Calculated properties

At the r2SCAN level, NbWMoSi6 [No. 42] shows an electron-phonon coupling strength λ of 0.236 and an average distance an electron travels between collisions at 300 K of 11.16 nm.
According to DD-RSH-CAM, KCaScF6 [No. 174] has a calculated lowest direct band-gap energy E_dir of 13.08 eV.
At the HSE06 level, Ca4PbTe5 [No. 139] (+3.6% shear strain between [100] and [001]) shows a lowest optical-branch frequency at the BZ center (negative for an imaginary mode) of 28.69 cm⁻¹.
According to r2SCAN, YScAlN3 [No. 156] (+1.6% uniaxial strain along [1-100], other dimensions held) has an average nearest-neighbor distance ⟨dNN⟩ of 2.226 Å, a shortest bond length from Al to its first coordination sphere of 2.152 Å and a distance from Al to its farthest first-shell neighbor of 2.207 Å.
At the optB86b-vdW level, TiNi2 [No. 227] (remark: without LO-TO splitting) shows an ω_max(Γ) of 412 cm⁻¹.
According to LDA, rock-salt HfN [Fm-3m] (+1.6% uniaxial strain along [111]) has a DOS within ~0.2 eV of EF of 0.290 states/eV per atom, a ⟨vF⟩ of 11.14 10⁵ m/s, an energy relative to the unstrained structure of 2.843 meV atom⁻¹ and a tension-positive uniaxial stress of 5.221 GPa.
According to PBEsol, Cd2I3Cl3 [C2] (+2% biaxial strain in the (001) plane) has an a of 12.86 Å, a b lattice parameter of 6.610 Å, a unit-cell edge length c of 10.25 Å, a D_calc of 3.417 g/cc, an average nearest-neighbor distance ⟨dNN⟩ of 2.573 Å and a shortest bond length from Cl to its first coordination sphere of 2.489 Å.
At the r2SCAN level, CdSiF6 [No. 148] shows an electron effective mass of 0.60 m_e.
According to PBEsol, TiO2-B (remark: without LO-TO splitting) has an ω_max(Γ) of 837 cm⁻¹. Experiment gives TiO2 (C2/m) a highest zone-centre phonon of 857 cm⁻¹ (nanostructure, Raman spectroscopy).
According to LDA, NaMoCl6 [R-3] has a volume of 22.4 Å3/atom.
According to vdW-DF3-opt1, Rb2Mg2PBi [No. 99] (on the lattice of K2Mg2PBi) has a calculated electronic band gap of 0.79 eV.
At the vdW-DF2 level, ordered MgSe0.5Te0.5 [No. 123] shows a C33 of 81.70 GPa, a C44 of 34.67 GPa, a Voigt-Reuss-Hill Poisson ratio ν_VRH of 0.225, a longitudinal acoustic velocity (polycrystalline average) of 4.561 km s⁻¹, a shear sound speed (polycrystalline) of 2.718 km s⁻¹ and a θD from elastic constants of 304.7 K.
According to SCAN, ordered Sn0.5Ge0.25Si0.25 [No. 25] (remark: doubtful: it includes the strain energy of another functional's geometry) has an E_form of 0.14 eV per atom.
According to HSE06, Ba2AlVO6 [No. 225] (on the lattice of Sr2AlVO6) has a calculated electronic band gap of 2.78 eV.
At the HSE06 level, VCu3 [No. 221] shows a net magnetic moment μ of 0.98 μ_B/atom.
According to GW (G0W0@HSE06), NaLi3B2F10 [No. 12] (-0.5% biaxial strain in the (001) plane) has a calculated electronic band gap of 12.61 eV.
At the HSE06 level, CaZnO2 [R-3m] shows a calculated lowest direct band-gap energy E_dir of 4.389 eV.
According to r2SCAN+D3(BJ), K2ThBr6 [No. 162] (+2% uniaxial strain along [11-20], other dimensions held) has a calculated electronic band gap of 4.48 eV.
At the MACE-MPA-0 (machine-learned potential) level, CoNi2Ga [P4/mmm] (-2% uniaxial strain along [001]) shows an energy relative to the unstrained structure of 1.993 meV atom⁻¹ and a tension-positive uniaxial stress of -2.580 GPa.
At the r2SCAN level, Sc2SSe2 [Immm] (-1.5% biaxial strain in the (001) plane) shows an energy relative to the unstrained structure of 5.670 meV atom⁻¹ and an average in-plane stress (σxx + σyy)/2 (tensile > 0) of -2.554 GPa.
According to TM, ordered Sr0.5Ca0.5Mg [No. 12] has a DOS within ~0.4 eV of EF of 0.860 states/eV per atom.
At the MS0 level, CsKNa2S2 [No. 99] shows an E_form of -1.21 eV per atom.
At the r2SCAN+SOC level, BaCaSnBi [No. 47] shows an E_form of -0.72 eV per atom.
At the revTPSS level, Cu3Ti [No. 225] shows an E_form of -0.06 eV per atom.
At the PBEsol level, CsMgBiBr6 [No. 149] (remark: doubtful) shows a hole effective mass (harmonic mean over directions) of 5.615 m_e.
According to mBEEF, Ir2MnGa [No. 123] has a calculated electronic band gap of 0.00 eV.
According to PET-OMat-S (machine-learned potential), CuZnGa [P-62m] has an incompressibility of 80 GPa.
At the PBEsol level, Mg6HgO7 [No. 139] (remark: without LO-TO splitting) shows an ω_max(Γ) of 668 cm⁻¹.
At the HSE06 level, InAl2NAs2 [No. 44] shows a lowest optical-branch frequency at the BZ center (negative for an imaginary mode) of 103.9 cm⁻¹.
At the mBEEF level, ordered In0.5Al0.5Sb [No. 115] (-1% biaxial strain in the (001) plane) shows a calculated electronic band gap of 0.87 eV.
At the r2SCAN+D3(BJ)-ATM level, LiAlI4 [No. 82] (-1% biaxial strain in the (100) plane) shows an energy relative to the unstrained structure of 0.437 meV atom⁻¹ and an average in-plane stress (σxx + σyy)/2 (tensile > 0) of -0.183 GPa.
At the r2SCAN level, BaSrSn2Te4 [No. 10] shows a D_calc of 5.466 g/cc, an average nearest-neighbor distance ⟨dNN⟩ of 3.276 Å, an a of 8.137 Å, a b lattice parameter of 4.694 Å, a unit-cell edge length c of 8.196 Å and a β (conventional cell) of 109.3 °.